First-principles data

When CdMnTi₂O₆ (No. 146) (+0.75% (0001) biaxial strain) is calculated with DFT (PBE), the εzz (z normal to the (0001) plane) is -0.675 %.
When Ge₂SSe (No. 1) is calculated with rVV10, the compression modulus is 29 GPa.
We ran DFT (PBE) on HfRuSi (No. 216) (at a pressure of 16 GPa) and found that its D(E) averaged from about 0.2 eV below to about 0.2 eV above EF is 1.223 states/eV per atom and its average vF is 3.171 10⁵ m/s.
When CdHgSTe (No. 3) is calculated with DFT (PBE), the distance from cadmium to the closest atom in its first coordination shell is 2.533 angstrom and the maximum distance from Cd to its first-shell neighbors is 2.630 angstrom.
When Sn₂SiGeO₈ (No. 71) (+1% (001) biaxial strain) is calculated with DFT (PBE) (remark: doubtful), the static k value is 15.0.
When RuFe (No. 221) is calculated with PET-OMat-S (machine-learned potential), the compression modulus is 185 GPa.
We ran DFT (PBEsol) on Na₂PtH₆ (No. 225) (remark: without LO-TO splitting) and found that its highest optical phonon frequency at Γ is 2116 cm^-1.
We ran CHGNet 0.3.0 (machine-learned potential) on In₂GaAlP₄ (No. 160) and found that its cell volume per atom is 23.1 A^3/atom.
We ran r2SCAN meta-GGA on B2 nickel monoaluminide (No. 221) and found that its cell volume per atom is 11.7 A^3/atom. Experiment gives it a volume of 11.96 Å³/atom (diffraction).
We ran DFT (PBE) on SrGeS₃ (No. 160) (cell parameters taken from SrSnS₃) and found that its computed band gap is 0.18 eV.
When GeBiSbTe₄ (No. 119) is calculated with SevenNet-0 (machine-learned potential), the cell volume per atom is 33.4 A^3/atom.
When aluminium selenide (Al₂Se₃) (No. 146) is calculated with DFT (PBEsol) (remark: doubtful), the average high-frequency dielectric constant is 6.561 and the n_avg (long-wavelength limit, mean over directions) is 2.562.
When Sn₃SiO₈ (No. 3) (uniaxial strain ε = +3% along [100]) is calculated with rigid-ion Morse (force field), the strain energy Es is 7.290 meV/atom and the uniaxial stress σ (positive in tension) is 7.245 GPa.
We ran DFT (PBEsol) on hcp Tc (P63/mmc) (+2.4% uniaxial strain along [1-100]) (remark: without LO-TO splitting) and found that its highest optical phonon frequency at Γ is 143 cm^-1.
We ran PET-MAD-S 1.6 (machine-learned potential) on titania (TiO₂) (No. 154) and found that its cell volume per atom is 19.7 A^3/atom. Experiment gives TiO2 (P42/mnm) a volume of 10.39 Å³/atom (diffraction).
We ran DFT (PBE) on Al₄GaP₄Sb (No. 8) (-3% (001) biaxial strain) (remark: doubtful: the gap is so narrow that the bands may be inverted) and found that its hole effective mass (harmonic mean over directions) is 0.314 m_0.
When GaAlNP (P3m1) (+1% uniaxial strain along [0001]) is calculated with PET-OMat-S (machine-learned potential), the lowest q = 0 optical phonon frequency ν_opt (minus sign if imaginary) is 125.9 cm^-1.
We ran SevenNet-l3i5 (machine-learned potential) on copper iron tin sulfide (Cu₂FeSnS₄) (No. 42) (+3% (001) biaxial strain) and found that its cell volume per atom is 20.3 A^3/atom. In experiments on unstrained Cu2FeSnS4 (P-42m), the volume is 19.84 Å³/atom (diffraction).
We ran SevenNet-0 (machine-learned potential) on wurtzite mercuric selenide (No. 186) and found that its lowest q = 0 optical phonon frequency ν_opt (minus sign if imaginary) is 17.23 cm^-1.
When AuSe (P63/mmc) is calculated with PBE+D4, the computed band gap is 0.00 eV. When AuSe (β, C2/m) is measured, the band gap is 0.7 eV (bulk).
When Sn2RuTaO6 (Fm-3m) is calculated with DFT (PBEsol), the unit-cell edge length a is 7.931 angstrom, the calculated density is 8.193 g cm⁻³ and the nearest-neighbor distance averaged over all atoms is 2.145 angstrom.
When ScBAs₂ (No. 8) is calculated with MACE-MPA-0 (machine-learned potential), the formation enthalpy is -0.42 eV atom⁻¹.
We ran SevenNet-0+D3(BJ) (machine-learned potential) on NaBiSn₂O₆ (No. 123) and found that its compression modulus is 156 GPa.
When BiAuPdSn (P3m1) is calculated with DFT (PBEsol), the lowest q = 0 optical phonon frequency ν_opt (minus sign if imaginary) is 69.77 cm^-1.
When GaIn2BN4 (Pm) is calculated with DFT (PBEsol), the computed direct band gap is 0.709 eV.
When Pd₂AuAg (No. 225) is calculated with DFT-LDA, the isotropic shear modulus μ (Hill approximation) is 34.19 GPa, the Hill-averaged Young's modulus is 96.74 GPa, the elastic stiffness c11 is 191.4 GPa, the elastic stiffness c12 is 188.2 GPa, the elastic stiffness c44 is 106.4 GPa and the Poisson's ratio (Voigt–Reuss–Hill average) is 0.415.
We ran PBE+D3(BJ) on a two-dimensional (2D) nanosheet of Sn₃MgO₄ (strained +0.75% along both in-plane axes) (remark: doubtful) and found that its conduction band minimum below the vacuum level is 2.09 eV.
When ZrSi₂C₃ (No. 186) is calculated with DFT (PBEsol) (remark: without LO-TO splitting), the highest optical phonon frequency at Γ is 859 cm^-1.
When ScInBN₃ (No. 156) is calculated with LAK, the cell volume per atom is 10.1 A^3/atom.
When Ge₂AsScO₅ (No. 156) (cell parameters taken from Ge₂SbScO₅) is calculated with rev-vdW-DF2, the nearest-neighbor distance averaged over all atoms is 1.994 angstrom and the mean bond length between the As site and its 3 nearest neighbours is 2.066 angstrom.
We ran PBE0 on CdSn₂O₅ (No. 63) (-4.5% (001) biaxial strain) and found that its computed direct band gap is 3.233 eV.
We ran r2SCAN meta-GGA on Mn₂NiCo (No. 12) (at a pressure of 7.5 GPa) and found that its D(E) averaged from about 0.2 eV below to about 0.2 eV above EF is 1.466 states/eV per atom and its average vF is 2.688 10⁵ m/s.